Computed values

Calculations on Heusler HfPd2Sn [Fm-3m, No. 225] ((001) in-plane biaxial strain of -0.8%) with hybrid DFT (HSE06) yield a computed E_g of 0.0 eV.

With hybrid DFT (HSE06), we obtain for CaCuIr [Imma, No. 74] a computed E_g of 0.0 eV.

With mBEEF, we obtain for RbScC2S2O4 [P-1] a computed E_g of 2.9 eV.

Calculations on hcp Co [P63/mmc] with HSEsol yield a computed E_g of 0.0 eV. Experiment gives it a band gap of 0 eV (a metal, no gap).

With HSE12+SOC, we obtain for ordered Ta2.5Nb0.5Rh [P-4m2, No. 115] a computed E_g of 0.0 eV.

With PBEsol+DMFT, we obtain for TiV3 [Cmcm, No. 63] a computed E_g of 0.0 eV.

With GW (G0W0 from PBEsol), we obtain for In2GaAl3P6 [P31m] a computed E_g of 2.2 eV.

With hybrid DFT (HSE06), we obtain for Al3AsP2 [C222, No. 21] a computed E_g of 2.0 eV.